Relaxed structures from a DFT study of Mn on Ce's site in CeO2 (Fm-3m)

They can include metastable forms and reference structures, such as a clean host or a free molecule. Learned potentials proposed many of the starting structures, and made any amorphous part.

A periodic cell (Ce38MnO78, charge +2, atomic moments summing to 1 μB), relaxed in r2SCAN:
117
Lattice="-8.1565 5.4377 8.1565 -8.1565 -8.1565 5.4377 8.1565 5.4377 8.1565" pbc="T T T"
O -1.274 -1.302 1.195
Ce -2.73 0.056 2.737
O -1.366 -1.383 4.038
O -4.063 -4.075 4.066
O -4.075 -1.343 4.083
O -1.36 1.339 4.136
O 1.344 1.338 4.13
O -4.081 1.379 4.083
Ce -5.438 -5.447 5.433
Ce -2.726 -2.733 5.44
Ce -5.429 -0.009 5.436
Ce -0.009 -0.004 5.431
Ce -2.718 2.721 5.435
Ce 2.692 2.696 5.423
O -4.08 -4.096 6.785
O -6.814 -4.021 6.764
O -4.071 -1.371 6.792
O -6.798 -1.327 6.793
O -4.068 1.339 6.821
O -1.364 1.345 6.813
O -6.789 1.394 6.78
O 1.347 1.352 6.801
O 4.096 4.04 6.765
O -4.146 4.054 6.787
O -1.375 4.07 6.788
O 1.361 4.075 6.785
O -1.362 -1.376 6.866
O -6.963 4.13 6.869
O -6.631 -6.637 6.953
Ce -8.153 -5.439 8.144
Ce -5.46 -2.719 8.121
Ce -8.152 0.006 8.15
Ce -5.399 2.684 8.142
Ce -0.002 2.719 8.135
Mn -8.221 4.631 8.082
Ce -2.713 5.423 8.148
Ce -2.702 -0.012 8.169
Ce 2.741 5.423 8.161
O -6.993 4.145 9.305
O -9.514 -4.076 9.516
O -6.796 -4.078 9.5
O -4.09 -4.088 9.492
O -4.084 -1.401 9.508
O -9.505 -1.343 9.512
O -6.794 -1.336 9.511
O -4.046 1.32 9.523
O -9.511 1.39 9.521
O -6.762 1.396 9.531
O -1.322 1.354 9.505
O 1.395 1.363 9.501
O -4.158 4.028 9.517
O -1.384 4.058 9.509
O 1.381 4.074 9.5
O 4.132 4.072 9.51
O -1.354 -1.4 9.745
Ce -2.806 -2.806 10.779
Ce 0.129 0.068 10.808
Ce 0.007 5.404 10.846
Ce -8.141 -2.721 10.861
Ce -10.859 -0.007 10.886
Ce -5.412 -0.006 10.875
Ce -8.162 2.681 10.91
Ce -2.723 2.683 10.876
Ce 2.744 2.738 10.883
Ce -5.441 5.499 10.858
O -6.796 4.055 12.121
O -12.147 -1.383 12.229
O -9.442 -1.371 12.227
O -6.672 -1.37 12.228
O -3.812 -1.388 12.232
O -1.353 1.104 12.236
O -9.508 1.348 12.245
O -6.804 1.342 12.236
O 1.366 1.436 12.216
O -1.365 3.968 12.22
O -4.071 4.082 12.223
O 1.37 4.105 12.227
O -1.356 6.729 12.21
O -4.089 6.797 12.212
O 1.35 6.792 12.221
O -4.097 1.365 12.254
O -0.177 -1.969 13.402
Ce -0.005 8.083 13.529
Ce -8.139 -0.022 13.603
Ce -5.452 2.733 13.57
Ce 0.007 2.716 13.592
Ce -2.724 5.405 13.576
Ce -2.774 0.07 13.719
O -12.176 -1.396 14.93
O -9.504 -1.378 14.938
O -6.82 -1.376 14.942
O -6.806 4.065 14.871
O -4.079 4.068 14.939
O -4.089 6.773 14.935
O -1.374 6.811 14.934
O -4.171 -1.36 14.959
O -9.513 1.347 14.96
O -6.806 1.358 14.977
O -4.093 1.368 14.971
O -1.371 1.443 14.951
O -1.352 4.121 14.952
O -1.279 9.499 15.03
O -1.566 -1.189 15.129
Ce -10.877 -0.037 16.275
Ce -5.461 0.005 16.325
Ce -8.154 2.695 16.317
Ce -2.705 2.74 16.327
Ce -5.431 5.425 16.269
Ce -2.775 8.09 16.31
O -6.795 4.068 17.546
O -9.546 1.3 17.687
O -6.811 1.343 17.714
O -4.082 1.384 17.675
O -4.072 4.096 17.67
O -4.066 6.794 17.654
Ce -5.413 2.768 19.005
O -6.604 4.249 20.162

A periodic cell (Ce19MnO40, charge +2, atomic moments summing to 1 μB), relaxed in r2SCAN with forces of up to 0.21 eV/Å left:
60
Lattice="-2.7188 5.4377 8.1565 8.1565 5.4377 2.7188 -8.1565 5.4377 -2.7188" pbc="T T T"
O -4.288 4.064 -1.316
O -4.066 6.753 -1.329
O -6.638 7.034 -1.151
Ce -2.815 2.783 -0.074
Ce -0.04 5.461 0.012
Ce -2.856 8.042 0.01
Ce -5.491 5.512 0.057
Mn -0.507 10.373 0.483
O 0.971 9.927 1.069
O -1.376 3.882 1.349
O -4.137 6.808 1.345
O -4.125 4.107 1.429
O 1.37 4.248 1.38
O -1.43 6.697 1.396
O 3.95 6.775 1.367
O 1.278 6.996 1.381
O -4.095 9.521 1.394
O -6.839 6.768 1.455
O -1.46 9.382 1.463
Ce 2.736 5.452 2.745
Ce 0.08 2.777 2.751
Ce -2.749 5.384 2.756
Ce -5.465 8.166 2.756
Ce -2.844 10.85 2.847
Ce -0.036 8.017 2.867
O 7.127 6.389 3.788
O -9.375 9.326 3.921
O -1.363 4.078 4.027
O -4.099 6.76 4.027
O 1.323 9.473 3.968
O -1.392 12.223 3.967
O 1.367 4.069 4.101
O -1.377 6.755 4.106
O 1.385 6.777 4.126
O 4.191 6.816 4.109
O -6.767 9.54 4.129
O -4.098 9.511 4.122
O -1.395 9.476 4.111
O -4.095 12.215 4.098
Ce -0.04 10.837 5.427
Ce -2.632 13.568 5.403
Ce -0.039 5.433 5.526
Ce -2.747 8.115 5.523
Ce 2.71 8.172 5.477
Ce -5.48 10.906 5.456
O -4.336 7.028 6.638
O 1.326 9.548 6.738
O 1.377 6.832 6.836
O -1.312 6.855 6.776
O -1.43 9.512 6.837
O -4.183 9.675 6.848
O -1.387 12.152 6.767
O 1.325 12.259 6.831
O -4.096 12.454 6.821
O 4.056 9.492 6.974
Ce -0.057 8.155 8.135
Ce 2.654 10.971 8.137
Ce -0.032 13.581 8.082
O 1.472 9.491 9.52
O 4.387 9.907 9.886

A periodic cell (Ce19MnO40, atomic moments summing to 2.9 μB), relaxed in r2SCAN:
60
Lattice="-2.7188 5.4377 8.1565 8.1565 5.4377 2.7188 -8.1565 5.4377 -2.7188" pbc="T T T"
O -7.104 6.284 -1.669
O -4.194 6.81 -1.368
Ce -5.461 5.424 -0.054
Ce -2.704 2.723 -0.009
Ce -2.705 8.19 -0.016
Mn 0.204 10.277 0.197
O -6.778 6.811 1.224
O 1.396 3.869 1.348
O -4.077 6.792 1.321
O -1.37 6.911 1.325
O 1.3 9.305 1.277
O -4.004 9.502 1.342
O -4.078 4.082 1.37
O -1.324 4.201 1.367
O 1.365 6.664 1.378
O -1.179 9.733 1.384
Ce -0.066 2.701 2.695
Ce 2.724 5.398 2.706
Ce -2.733 5.455 2.701
Ce -5.418 8.167 2.676
Ce -2.704 10.939 2.722
Ce -0.034 8.11 2.769
O -1.387 6.746 3.998
O -4.075 6.816 4.027
O 3.991 6.773 4.049
O 1.368 9.523 4.017
O -1.352 4.042 4.128
O 1.384 4.094 4.059
O 1.325 6.812 4.092
O -6.787 9.48 4.05
O -1.361 9.487 4.085
O -4.097 9.551 4.066
O -1.327 12.211 4.138
O -4.03 12.279 4.067
O 6.581 7.031 4.241
O -9.48 9.725 4.243
Ce 0.006 5.474 5.441
Ce -2.732 8.174 5.448
Ce 2.736 8.162 5.428
Ce -5.43 10.885 5.423
Ce 0.014 10.87 5.411
Ce -2.705 13.64 5.467
O -1.174 7.031 6.57
O -4.155 6.936 6.709
O 1.35 9.495 6.745
O 1.388 12.213 6.747
O 1.444 6.771 6.799
O -6.829 9.514 6.78
O -4.085 9.598 6.806
O -1.365 9.649 6.807
O -4.121 12.303 6.767
O -1.353 12.347 6.808
O 4.08 9.541 6.883
Ce -0.003 8.141 8.057
Ce 0.074 13.547 8.111
Ce -2.719 10.902 8.15
Ce 2.785 10.934 8.19
O 1.471 9.522 9.48
O 1.346 12.222 9.493
O 4.316 9.594 9.741

A periodic cell (Ce19MnO40, charge +3), relaxed in HSE06:
60
Lattice="-2.7188 5.4377 8.1565 8.1565 5.4377 2.7188 -8.1565 5.4377 -2.7188" pbc="T T T"
O -4.297 4.086 -1.346
O -6.526 7.108 -1.153
Ce -2.83 2.831 -0.128
Ce -5.406 5.561 0.056
Ce -2.71 8.091 0.101
O 0.935 9.968 0.901
O -1.312 3.772 1.248
O -4.091 6.831 1.331
O 1.261 7.104 1.3
O -4.161 9.561 1.34
O -4.11 4.125 1.439
O 1.453 4.329 1.366
O -1.379 6.546 1.439
O -6.803 6.751 1.429
O -1.578 9.205 1.616
Ce 0.115 2.784 2.698
Ce 2.782 5.515 2.719
Ce -5.438 8.156 2.706
Ce -2.786 10.75 2.738
Ce -2.732 5.36 2.768
Ce -0.116 8.044 2.817
O 7.243 6.345 3.638
O -9.297 9.204 3.794
O -1.385 12.227 3.846
O -1.324 4.089 3.94
O 1.329 9.474 3.875
O -4.071 6.751 3.982
O 4.269 6.837 4.036
O -4.17 12.187 4.032
O 1.344 4.045 4.078
O 1.453 6.75 4.097
O -4.063 9.482 4.053
O -6.714 9.561 4.072
O -1.395 9.527 4.191
O -1.333 6.788 4.285
Ce -2.603 13.48 5.312
Ce 0.069 5.313 5.394
Ce -2.832 8.222 5.431
Ce 2.718 8.157 5.425
Ce 0.014 10.797 5.361
Ce -5.501 10.954 5.411
O -4.348 7.107 6.565
O 1.392 9.564 6.692
O -1.339 11.983 6.691
O 1.169 6.839 6.814
O -4.171 9.766 6.764
O -6.672 12.223 6.82
O 1.372 12.268 6.8
O -3.981 12.54 6.83
O -1.406 9.209 6.883
O 4.109 9.474 6.975
O -1.802 6.344 7.209
Ce -0.006 13.528 8.029
Mn -2.718 5.437 8.142
Ce -2.719 10.876 8.144
Ce 2.687 11 8.076
Ce 0.113 8.269 8.259
O 1.579 9.523 9.478
O 1.235 12.224 9.468
O 4.505 9.967 9.946

A periodic cell (Ce19MnO40, charge +2, net moment 1 μB), relaxed in HSE06 with forces of up to 0.14 eV/Å left:
60
Lattice="-2.7188 5.4377 8.1565 8.1565 5.4377 2.7188 -8.1565 5.4377 -2.7188" pbc="T T T"
O -4.262 4.066 -1.332
O -6.5 7.126 -1.116
Ce -2.804 2.798 -0.108
Ce -5.408 5.546 0.042
Ce -2.707 8.119 0.077
O 0.963 9.929 0.926
O -1.32 3.793 1.265
O -4.091 6.841 1.314
O 3.957 6.767 1.337
O 1.278 7.079 1.315
O -4.168 9.57 1.338
O -4.1 4.13 1.439
O 1.432 4.312 1.364
O -1.371 6.561 1.419
O -6.803 6.739 1.444
O -1.609 9.184 1.642
Ce 0.092 2.752 2.702
Ce -2.726 5.372 2.749
Ce 2.763 5.498 2.72
Ce -5.435 8.155 2.709
Ce -2.767 10.765 2.735
Ce -0.094 8.075 2.798
O 7.225 6.381 3.666
O -9.259 9.184 3.775
O -1.343 4.106 3.943
O 1.349 9.466 3.899
O -1.393 12.243 3.88
O -4.062 6.74 3.973
O -4.164 12.178 4.043
O 1.327 4.032 4.085
O 1.454 6.742 4.094
O 4.253 6.843 4.054
O -4.038 9.468 4.051
O -6.697 9.571 4.08
O -1.368 9.542 4.194
O -1.318 6.805 4.256
Ce -2.616 13.512 5.337
Ce 0.057 5.324 5.403
Ce -2.803 8.19 5.436
Ce 2.725 8.156 5.428
Ce 0.014 10.813 5.387
Ce -5.474 10.936 5.418
O -4.367 7.124 6.535
O 1.389 9.568 6.696
O -1.34 11.998 6.718
O 1.194 6.844 6.801
O -4.143 9.749 6.771
O -6.667 12.203 6.8
O 1.381 12.278 6.824
O -3.989 12.517 6.821
O -1.389 9.23 6.873
O 4.096 9.466 6.958
O -1.776 6.38 7.189
Mn -2.714 5.435 8.146
Ce -2.716 10.874 8.146
Ce 2.698 10.983 8.094
Ce -0.003 13.558 8.058
Ce 0.095 8.234 8.246
O 1.551 9.505 9.469
O 4.485 9.928 9.928

A periodic cell (Ce19MnO40, charge +1, net moment 2 μB), relaxed in HSE06:
60
Lattice="-2.7188 5.4377 8.1565 8.1565 5.4377 2.7188 -8.1565 5.4377 -2.7188" pbc="T T T"
O -7.146 6.405 -1.727
O -4.235 6.829 -1.319
Ce -2.779 8.109 -0.076
Mn 0.001 0 0.001
Ce -5.432 5.349 0.02
Ce 0.001 5.438 0.001
Ce -2.707 2.735 0.064
O -0.991 9.91 1.011
O -6.796 6.852 1.206
O 1.298 3.832 1.342
O -4.096 4.026 1.31
O -1.34 7.045 1.297
O 3.967 4.124 1.369
O -1.368 4.293 1.407
O 1.408 6.584 1.369
O -4.098 6.744 1.442
O -3.924 9.463 1.36
O 1.645 9.191 1.618
Ce 2.741 5.389 2.732
Ce -2.73 5.488 2.74
Ce 0.065 8.142 2.709
Ce -5.436 8.157 2.72
Ce -2.737 10.966 2.724
Ce -0.076 2.768 2.781
O -1.398 9.486 3.921
O -1.367 6.753 3.967
O 1.442 4.133 4.101
O 3.982 6.734 4.062
O 1.311 6.851 4.097
O -6.949 9.463 4.079
O -4.159 9.57 4.058
O -4.027 12.289 4.06
O -1.319 4.048 4.236
O -4.077 6.851 4.233
O 1.344 9.581 4.176
O -1.35 12.19 4.191
O 6.54 7.125 4.364
O -9.884 9.909 4.428
Ce 0.02 5.528 5.434
Ce -2.641 8.206 5.378
Ce 2.719 8.157 5.438
Ce -5.457 10.826 5.425
Ce 0.014 10.926 5.418
Ce -2.781 13.58 5.45
O -1.1 7.124 6.512
O 4.095 9.581 6.701
O 1.382 12.181 6.717
O 1.458 6.734 6.814
O -4.014 9.271 6.816
O 1.379 9.464 6.847
O -6.685 9.562 6.789
O -1.349 9.731 6.752
O -4.124 12.022 6.788
O -1.377 12.481 6.861
O -3.728 6.404 7.167
Ce -0.011 8.173 8.093
Ce 2.716 10.785 8.138
Ce 0.061 13.547 8.233
O 3.794 9.19 9.258
O 1.518 12.267 9.476

A periodic cell (Ce19MnO40, charge -1, net moment 4 μB), relaxed in HSE06 with forces of up to 0.10 eV/Å left:
60
Lattice="-2.7188 5.4377 8.1565 8.1565 5.4377 2.7188 -8.1565 5.4377 -2.7188" pbc="T T T"
O -6.856 6.778 -1.417
O -4.102 6.814 -1.354
Mn 0 0.914 0.001
Ce -2.76 2.735 -0.016
Ce -5.463 5.391 -0.018
Ce 0.001 5.412 0
Ce -2.688 8.172 0.011
O -1.387 4.043 1.344
O -4.104 4.07 1.317
O 1.361 6.739 1.339
O -6.793 6.8 1.327
O -4.137 9.528 1.349
O 1.343 4.044 1.389
O 4.04 4.109 1.377
O -1.338 6.74 1.361
O -4.069 6.794 1.388
O -1.486 9.384 1.479
O 1.48 9.384 1.488
Ce -2.719 5.443 2.706
Ce 2.707 5.444 2.72
Ce -5.438 8.146 2.719
Ce 0.011 8.17 2.687
Ce -2.698 10.827 2.694
Ce -0.016 2.733 2.762
O -1.373 4.107 4.04
O 6.855 6.777 4.019
O -9.387 9.384 3.96
O 1.318 4.071 4.107
O -4.082 6.801 4.112
O -1.354 6.815 4.104
O 1.388 6.794 4.07
O 4.114 6.8 4.083
O -6.738 9.527 4.091
O -4.037 9.507 4.051
O -1.342 9.544 4.118
O 1.348 9.528 4.137
O -4.104 12.231 4.086
O -1.364 12.253 4.054
Ce 2.72 8.148 5.438
Ce -2.701 8.173 5.397
Ce -5.423 10.883 5.436
Ce -0.019 5.392 5.466
Ce 0.002 10.881 5.452
Ce -2.729 13.608 5.47
O 4.093 9.528 6.738
O 1.327 6.801 6.794
O -6.758 9.545 6.781
O -4.062 9.481 6.769
O -1.33 9.481 6.815
O 1.388 9.508 6.838
O -4.079 12.177 6.82
O -1.381 12.178 6.796
O 1.353 12.23 6.772
O -4.018 6.776 6.855
O -1.416 6.778 6.859
Ce -0.032 13.606 8.146
Ce 0.045 8.174 8.175
Ce 2.748 10.824 8.177
O 3.961 9.382 9.39
O 1.387 12.253 9.51

A periodic cell (Ce19MnO40, charge -3), relaxed in HSE06 with forces of up to 0.17 eV/Å left:
60
Lattice="-2.7188 5.4377 8.1565 8.1565 5.4377 2.7188 -8.1565 5.4377 -2.7188" pbc="T T T"
O -6.644 6.925 -1.204
Ce -2.695 2.69 0.034
Ce -5.455 5.437 -0.027
Ce -2.692 8.187 0.034
O -4.069 4.068 1.344
O -1.352 4.108 1.322
O -4.071 6.807 1.342
O -1.35 6.768 1.323
O 1.346 4.106 1.358
O 4.069 4.073 1.383
O -6.796 6.784 1.426
O 1.348 6.768 1.355
O 4.068 6.804 1.384
O -4.133 9.527 1.352
O -1.503 9.384 1.511
O 1.513 9.384 1.508
Ce -0.002 2.672 2.692
Ce -2.717 5.438 2.719
Ce 2.706 5.438 2.725
Ce -5.452 8.157 2.718
Ce -0.001 8.204 2.692
Ce -2.689 10.874 2.697
O -1.359 4.06 4.016
O -4.1 6.807 4.021
O -1.358 6.813 4.019
O -9.517 9.52 4.032
O 1.347 4.07 4.073
O 1.345 6.805 4.071
O 4.023 6.786 4.072
O -6.803 9.514 4.076
O -4.084 9.514 4.068
O -1.337 9.535 4.137
O 1.359 9.53 4.141
O -4.081 12.234 4.069
O -1.338 12.214 4.136
O 6.65 6.931 4.226
Ce -0.014 5.436 5.421
Ce -2.712 8.147 5.43
Ce 2.705 8.154 5.434
Ce -5.43 10.872 5.436
Ce -2.712 13.598 5.426
Ce 0.007 10.876 5.473
O 4.057 9.5 6.746
O -4.086 6.8 6.759
O -1.351 6.802 6.76
O 1.36 6.794 6.792
O -6.739 9.529 6.778
O -4.061 9.514 6.787
O -1.348 9.512 6.829
O 1.358 9.505 6.825
O -6.739 12.219 6.774
O -4.061 12.235 6.784
O -1.348 12.248 6.828
O 1.355 12.242 6.83
Mn -2.724 5.444 6.908
Ce -0.014 8.123 8.205
Ce -2.714 10.875 8.153
Ce 2.721 10.875 8.153
Ce -0.013 13.626 8.207
O 4.072 9.51 9.482

A periodic cell (Ce19MnO40, charge -3, net moment 2 μB), relaxed in HSE06:
60
Lattice="-2.7188 5.4377 8.1565 8.1565 5.4377 2.7188 -8.1565 5.4377 -2.7188" pbc="T T T"
O -6.674 6.903 -1.243
Ce -2.702 2.701 0.05
Ce -5.458 5.438 -0.032
Ce -2.701 8.175 0.049
O -4.069 4.068 1.346
O -1.36 4.11 1.318
O 1.332 4.107 1.319
O -4.07 6.807 1.35
O -1.358 6.766 1.316
O 1.336 6.768 1.316
O 4.028 4.019 1.416
O -6.795 6.773 1.39
O 4.036 6.848 1.414
O -4.091 9.53 1.367
O -1.464 9.401 1.478
O 1.484 9.407 1.475
Ce 0.009 2.675 2.675
Ce -2.713 5.438 2.705
Ce 2.708 5.437 2.719
Ce -5.447 8.152 2.713
Ce 0.009 8.198 2.676
Ce -2.68 10.876 2.682
O -1.398 4.025 4.015
O 1.411 4.026 4.011
O -1.395 6.848 4.014
O 1.41 6.849 4.01
O -4.055 6.85 4.03
O 4.066 6.781 4.086
O -9.604 9.543 4.114
O -6.758 9.48 4.111
O -4.058 9.527 4.072
O -1.338 9.535 4.117
O 1.363 9.541 4.11
O -4.057 12.23 4.071
O -1.338 12.212 4.116
O 6.693 6.91 4.194
Ce 0.031 5.436 5.401
Ce -2.718 8.195 5.396
Ce 2.708 8.16 5.432
Ce -5.442 10.875 5.439
Ce -2.717 13.555 5.394
Ce 0.009 10.875 5.455
O 4.091 9.479 6.742
O -3.998 6.78 6.833
O -1.443 6.769 6.83
O 1.403 6.823 6.831
O -6.756 9.535 6.794
O -4.079 9.504 6.771
O -1.386 9.503 6.794
O 1.291 9.465 6.772
O -6.753 12.209 6.795
O -1.382 12.25 6.793
O -4.077 12.251 6.77
O 1.299 12.27 6.77
Mn -2.723 5.438 7.237
Ce -2.719 10.874 8.137
Ce 2.674 10.875 8.137
Ce -0.015 8.127 8.207
Ce -0.015 13.623 8.206
O 4.15 9.545 9.555

A periodic cell (Ce19MnO40, charge -2, net moment 1 μB), relaxed in HSE06 with forces of up to 0.11 eV/Å left:
60
Lattice="-2.7188 5.4377 8.1565 8.1565 5.4377 2.7188 -8.1565 5.4377 -2.7188" pbc="T T T"
O -6.824 6.73 -1.477
O -4.093 6.83 -1.355
Ce -2.754 2.749 -0.017
Ce -5.465 5.401 -0.014
Ce -2.676 8.182 0.013
O -4.132 4.076 1.324
O -1.442 4.095 1.291
O 1.406 4.094 1.332
O -4.117 9.531 1.34
O 4.068 4.113 1.376
O -6.738 6.762 1.379
O -4.042 6.806 1.381
O -1.321 6.753 1.361
O 1.368 6.753 1.35
O -1.487 9.375 1.487
O 1.503 9.37 1.516
Ce -0.015 2.733 2.748
Ce 2.716 5.448 2.723
Ce -2.721 5.452 2.706
Ce -5.437 8.153 2.718
Ce 0.014 8.173 2.693
Ce -2.696 10.836 2.688
O 6.824 6.738 3.951
O -9.371 9.38 3.976
O -4.036 9.522 4.038
O -1.429 4.168 4.093
O -4.084 6.811 4.104
O -1.356 6.837 4.096
O 1.386 6.812 4.071
O 4.105 6.814 4.091
O -6.728 9.53 4.115
O -1.344 9.539 4.108
O -4.136 12.244 4.089
O -1.423 12.204 4.106
O 1.374 4.131 4.161
O 1.336 9.523 4.151
Ce -2.702 8.187 5.386
Ce 2.711 8.151 5.44
Ce -5.428 10.894 5.437
Ce -0.022 5.389 5.466
Ce -0.004 10.89 5.452
Ce -2.727 13.619 5.469
O -4.059 9.493 6.741
O 4.064 9.536 6.732
O -4.014 6.795 6.824
O -1.439 6.799 6.837
O 1.308 6.808 6.796
O -1.334 9.49 6.789
O 1.378 9.517 6.845
O -6.747 9.559 6.794
O -4.075 12.184 6.818
O -1.374 12.186 6.82
O 1.352 12.238 6.793
Mn -2.726 6.361 8.133
Ce 0.036 8.184 8.177
Ce 2.75 10.834 8.177
Ce -2.712 10.859 8.155
Ce -0.025 13.616 8.153
O 3.971 9.393 9.381
O 1.392 12.261 9.522

A periodic cell (Ce19MnO40, charge -3, net moment 2 μB), relaxed in HSE06:
60
Lattice="-2.7188 5.4377 8.1565 8.1565 5.4377 2.7188 -8.1565 5.4377 -2.7188" pbc="T T T"
O -6.882 6.656 -1.434
O -4.034 6.766 -1.297
Ce -2.768 2.744 -0.015
Ce -5.466 5.391 -0.017
Ce -2.676 8.177 0.011
O -4.139 4.072 1.331
O -1.46 4.085 1.292
O 1.358 6.766 1.337
O 1.354 4.15 1.387
O 4.122 4.153 1.425
O -1.327 6.748 1.354
O -6.73 6.757 1.392
O -4.04 6.806 1.407
O 4.094 6.825 1.372
O -4.118 9.524 1.364
O -1.477 9.385 1.462
O 1.497 9.363 1.5
Ce -0.015 2.722 2.744
Ce -2.721 5.448 2.71
Ce 2.707 5.448 2.722
Ce -5.439 8.143 2.73
Ce 0.015 8.172 2.682
Ce -2.696 10.829 2.689
O 6.783 6.735 3.962
O 1.375 6.808 4.047
O -9.359 9.37 3.971
O -4.033 9.518 4.048
O -1.415 4.16 4.082
O -4.081 6.797 4.111
O -1.355 6.834 4.079
O 4.09 6.808 4.1
O -6.725 9.511 4.128
O -1.344 9.528 4.085
O 1.325 9.511 4.128
O -4.109 12.241 4.094
O -1.406 12.193 4.108
O 1.379 4.113 4.177
Ce 2.711 8.146 5.44
Ce -2.704 8.177 5.391
Ce -5.424 10.883 5.444
Ce -0.018 5.387 5.465
Ce 0.005 10.878 5.451
Ce -2.716 13.613 5.469
O 1.364 6.75 6.744
O -1.39 9.521 6.735
O 4.087 9.523 6.741
O -1.48 6.731 6.795
O -4.051 6.794 6.833
O -6.758 9.535 6.796
O -4.083 9.483 6.753
O 1.427 9.559 6.795
O -4.048 12.183 6.81
O -1.36 12.187 6.817
O 1.354 12.241 6.805
Mn -2.751 6.322 8.132
Ce 0.025 8.159 8.175
Ce 2.742 10.822 8.179
Ce -2.709 10.855 8.154
Ce -0.022 13.604 8.158
O 4.008 9.39 9.386

A periodic cell (Ce19MnO40, charge -2, net moment 3 μB), relaxed in HSE06:
60
Lattice="-2.7188 5.4377 8.1565 8.1565 5.4377 2.7188 -8.1565 5.4377 -2.7188" pbc="T T T"
O -6.824 6.787 -1.428
O -4.087 6.829 -1.361
Ce -2.744 2.722 -0.016
Ce -5.463 5.383 -0.024
Ce 0.003 5.415 0.005
Ce -2.694 8.165 0.012
O 1.337 6.741 1.344
O -6.795 6.799 1.312
O -4.148 9.515 1.334
O 1.368 4.045 1.384
O -4.156 4.12 1.371
O -1.333 4.088 1.403
O 4.048 4.095 1.373
O -1.349 6.747 1.365
O -4.07 6.804 1.383
O -1.509 9.37 1.496
O 1.455 9.378 1.498
Ce -2.723 5.443 2.714
Ce 2.705 5.445 2.716
Ce -5.44 8.144 2.71
Ce 0.003 8.17 2.694
Ce -2.706 10.828 2.695
Ce -0.017 2.736 2.756
O -9.387 9.396 3.979
O -4.043 9.503 4.026
O -1.375 4.103 4.067
O 1.313 4.072 4.096
O 6.913 6.724 4.052
O -4.091 6.808 4.102
O -1.368 6.814 4.11
O 1.365 6.794 4.068
O 4.063 6.754 4.136
O -6.736 9.528 4.063
O -1.355 9.546 4.127
O 1.324 9.523 4.144
O -4.099 12.237 4.115
O -1.362 12.257 4.064
Ce 2.721 8.145 5.436
Ce -2.703 8.178 5.401
Ce -5.423 10.882 5.433
Ce 0 10.885 5.448
Ce -0.02 5.389 5.464
Ce -2.731 13.611 5.478
O -4.011 9.519 6.715
O -6.81 9.595 6.728
O 1.347 12.236 6.742
O -3.958 6.725 6.815
O 1.336 6.801 6.789
O -1.306 9.487 6.815
O 1.403 9.513 6.837
O 4.099 9.525 6.758
O -4.076 12.182 6.836
O -1.379 12.182 6.8
O -1.385 6.791 6.856
Ce -0.031 13.613 8.147
Mn -2.688 6.338 8.153
Ce 0.053 8.179 8.173
Ce 2.75 10.831 8.18
O 3.955 9.37 9.391
O 1.329 12.199 9.456

A periodic cell (Ce19MnO40, charge +3), relaxed in DD-RSH-CAM:
60
Lattice="-2.7188 5.4377 8.1565 8.1565 5.4377 2.7188 -8.1565 5.4377 -2.7188" pbc="T T T"
O -4.31 4.05 -1.331
O -6.51 7.126 -1.139
Ce -2.838 2.828 -0.134
Ce -5.404 5.568 0.06
Ce -2.709 8.084 0.096
O 0.93 9.98 0.886
O -1.302 3.734 1.237
O 3.946 6.749 1.32
O -4.1 6.85 1.311
O 1.249 7.141 1.29
O -4.182 9.575 1.336
O 1.45 4.353 1.375
O -1.388 6.522 1.436
O -6.806 6.737 1.45
O -4.113 4.144 1.469
O -1.592 9.187 1.633
Ce 0.109 2.791 2.697
Ce 2.79 5.513 2.728
Ce -5.438 8.156 2.706
Ce -2.792 10.744 2.739
Ce -2.741 5.361 2.777
Ce -0.12 8.047 2.825
O 7.259 6.333 3.634
O -9.283 9.187 3.778
O 1.334 9.463 3.844
O -1.401 12.262 3.833
O -1.332 4.126 3.932
O -4.068 6.738 3.961
O 4.301 6.849 4.04
O -4.043 9.462 4.043
O -4.2 12.168 4.03
O 1.324 4.025 4.088
O 1.483 6.731 4.1
O -6.693 9.575 4.075
O -1.386 9.563 4.198
O -1.317 6.824 4.297
Ce -2.598 13.484 5.305
Ce 0.073 5.306 5.392
Ce -2.827 8.229 5.433
Ce 2.719 8.156 5.425
Ce 0.022 10.799 5.353
Ce -5.509 10.951 5.403
O -4.365 7.125 6.551
O 1.395 9.582 6.661
O -1.33 11.959 6.693
O 1.138 6.85 6.81
O -4.168 9.79 6.755
O -6.664 12.187 6.811
O 1.382 12.288 6.82
O -3.969 12.578 6.841
O -1.416 9.171 6.894
O 4.104 9.463 7.006
O -1.817 6.332 7.213
Ce -0.009 13.521 8.035
Mn -2.718 5.437 8.142
Ce -2.718 10.875 8.143
Ce 2.686 11.006 8.071
Ce 0.12 8.266 8.264
O 1.591 9.488 9.462
O 4.51 9.98 9.961

A periodic cell (Ce19MnO40, charge +1, net moment 2 μB), relaxed in DD-RSH-CAM:
60
Lattice="-2.7188 5.4377 8.1565 8.1565 5.4377 2.7188 -8.1565 5.4377 -2.7188" pbc="T T T"
O -7.138 6.399 -1.725
O -4.251 6.876 -1.3
Ce -2.777 8.117 -0.083
Mn 0.001 0.001 0.001
Ce -5.437 5.346 0.025
Ce 0.001 5.438 0
Ce -2.707 2.746 0.061
O -0.992 9.917 1.018
O -6.79 6.88 1.178
O 1.29 3.793 1.333
O -4.113 4.002 1.289
O -1.332 7.084 1.289
O 3.968 4.17 1.373
O -1.377 4.329 1.406
O 1.406 6.548 1.379
O -3.895 9.434 1.365
O -4.102 6.719 1.467
O 1.655 9.17 1.637
Ce 2.742 5.382 2.738
Ce -2.736 5.495 2.742
Ce 0.061 8.131 2.709
Ce -5.437 8.158 2.72
Ce -2.742 10.968 2.719
Ce -0.082 2.76 2.778
O -1.418 9.439 3.905
O -1.371 6.707 3.968
O -4.006 12.313 4.043
O 1.467 4.158 4.104
O 3.963 6.708 4.059
O 1.29 6.876 4.114
O -6.978 9.435 4.073
O -4.184 9.595 4.054
O 1.339 9.607 4.195
O -1.346 12.145 4.19
O -1.299 4.001 4.253
O -4.083 6.88 4.261
O 6.521 7.145 4.373
O -9.883 9.915 4.422
Ce 0.026 5.531 5.438
Ce -2.635 8.198 5.38
Ce 2.72 8.157 5.438
Ce -5.458 10.819 5.42
Ce 0.019 10.933 5.416
Ce -2.779 13.569 5.45
O -1.081 7.145 6.503
O 4.1 9.607 6.681
O 1.385 12.157 6.692
O 1.477 6.708 6.819
O -4.006 9.23 6.824
O -6.685 9.607 6.785
O -1.34 9.767 6.753
O -4.123 11.985 6.779
O 1.396 9.439 6.869
O -1.385 12.522 6.868
O -3.735 6.398 7.166
Ce -0.01 8.184 8.097
Ce 2.72 10.784 8.133
Ce 0.06 13.554 8.24
O 3.784 9.169 9.239
O 1.534 12.313 9.457
